Crystal & Space group & System & experiment & Theory & Remark & Result \\
\hline
hexagonal vanadium ditelluride & P6$_{3}$mc, hexagonal & +2.25% biaxial strain in the (0001) plane, other dimensions held & - & r2SCAN+rVV10 & - & DOS within ~0.2 eV of E$_{F}$ 0.728 states/eV per atom; spin polarization ratio near the Fermi energy 73.75 %; largest atomic spin magnetic moment 1.651 μB \\
rhombohedral TaTiCo$_{3}$Cu & R3m, rhombohedral & +2.4% uniaxial strain along [0001], other dimensions held & - & optB88-vdW & - & DOS within ~0.2 eV of E$_{F}$ 1.363 states/eV per atom \\
tetragonal Ti$_{4}$Ru$_{5}$Al & P4/mmm, tetragonal & - & - & TM & - & DOS within ~0.2 eV of E$_{F}$ 0.265 states/eV per atom \\
monoclinic Ti$_{2}$WAl$_{2}$ & C2/m, monoclinic & at 5 GPa & - & LDA & - & DOS within ~0.2 eV of E$_{F}$ 0.698 states/eV per atom \\
hexagonal titanium monoselenide & P$\bar{6}$m2, hexagonal & - & - & r²SCAN & - & DOS within ~0.2 eV of E$_{F}$ 0.198 states/eV per atom; average Fermi velocity 2.375 10⁵ m/s; arithmetic mean of the Voigt and Reuss shear moduli 87.04 GPa; Hill Young's modulus E$_{H}$ 211.5 GPa; elastic modulus C$_{11}$ 195.2 GPa; elastic modulus C$_{12}$ 69.42 GPa \\
trigonal PtAl$_{5}$ & P$\bar{3}$m1, trigonal & - & - & PBEsol & - & DOS within ~0.2 eV of E$_{F}$ 0.382 states/eV per atom \\
Zr2MnIr2RhAl2 & P-4m2 & - & - & LDA & - & DOS within ~0.2 eV of E$_{F}$ 0.293 states/eV per atom \\
Ti2Si & I4/mcm & on the lattice of Ti2Ge & - & SCAN & - & DOS within ~0.2 eV of E$_{F}$ 0.518 states/eV per atom \\
tetragonal PrMnSi & P4/nmm, tetragonal & - & PrMnSi (Pmmn): ordered moment 2.86 μB (for Mn, 2 K, neutron powder diffraction) & r2SCAN+SOC & 4f moments left out & DOS within ~0.2 eV of E$_{F}$ 0.728 states/eV per atom; largest atomic spin magnetic moment 2.246 μB; largest magnitude of the atomic orbital moment μ$_{L}$ 0.007 μB \\
trigonal Sc$_{2}$GeTe & P3m1, trigonal & - & - & LDA & - & DOS within ~0.2 eV of E$_{F}$ 0.513 states/eV per atom \\
CuAgIrBr6 & R3 & -1.2% biaxial strain in the (0001) plane & - & LDA & - & DOS within ~0.2 eV of E$_{F}$ 1.015 states/eV per atom \\
PuGa & I4/mmm & - & - & r²SCAN & doubtful: it relaxed to a cell whose proportions differ from the given one's by over 8% & DOS within ~0.2 eV of E$_{F}$ 1.481 states/eV per atom; spin polarization ratio near the Fermi energy 77.37 %; largest atomic spin magnetic moment 5.368 μB \\
monoclinic indium(I) sulfide & C2/m, monoclinic & - & - & r2SCAN-L & doubtful & DOS within ~0.2 eV of E$_{F}$ 0.216 states/eV per atom \\
rhombohedral Cu$_{2}$CrCl$_{6}$ & R3, rhombohedral & - & - & vdW-DF2 & - & DOS within ~0.2 eV of E$_{F}$ 0.878 states/eV per atom; spin polarization ratio near the Fermi energy 84.15 %; largest atomic spin magnetic moment 2.764 μB \\
T′-lanthanum cuprate & I4/mmm, tetragonal & - & - & r²SCAN & - & DOS within ~0.2 eV of E$_{F}$ 0.105 states/eV per atom \\
Hf4N3 & R-3m & - & - & PBEsol & - & DOS within ~0.2 eV of E$_{F}$ 0.414 states/eV per atom \\
Zr5In2Ge & I4/mmm & on the lattice of Zr5In2Sn & - & TM & - & DOS within ~0.2 eV of E$_{F}$ 0.898 states/eV per atom \\
MgRhCo2C & P4/mmm & - & - & HSE06 & - & DOS within ~0.2 eV of E$_{F}$ 0.234 states/eV per atom; spin polarization ratio near the Fermi energy -7.24 %; largest atomic spin magnetic moment 1.663 μB \\
MoSi2-type Cr$_{2}$Al & - & at 4 GPa & - & optB88-vdW & - & DOS within ~0.2 eV of E$_{F}$ 0.845 states/eV per atom; average Fermi velocity 2.781 10⁵ m/s \\
tetragonal Sc$_{4}$RuCo & I422, tetragonal & at 6 GPa & - & MS-B86bl & - & DOS within ~0.2 eV of E$_{F}$ 0.939 states/eV per atom \\
W2Ir3Co3 & P-6m2 & - & - & MS0 & - & DOS within ~0.2 eV of E$_{F}$ 0.405 states/eV per atom; spin polarization ratio near the Fermi energy 4.62 %; largest atomic spin magnetic moment 1.393 μB \\
SnHg2STe2 & P3m1 & - & - & r²SCAN & - & DOS within ~0.2 eV of E$_{F}$ 0.070 states/eV per atom; arithmetic mean of the Voigt and Reuss shear moduli 11.85 GPa; Hill Young's modulus E$_{H}$ 31.86 GPa; elastic modulus C$_{11}$ 63.94 GPa; elastic modulus C$_{12}$ 42.75 GPa; elastic modulus C$_{13}$ 15.66 GPa \\
rhombohedral Sc$_{2}$Co$_{3}$Ga & R$\bar{3}$m, rhombohedral & - & - & PBEsol & - & DOS within ~0.2 eV of E$_{F}$ 1.278 states/eV per atom \\
TiCuFeAl & F-43m & - & - & AM05+SOC & - & DOS within ~0.2 eV of E$_{F}$ 0.792 states/eV per atom \\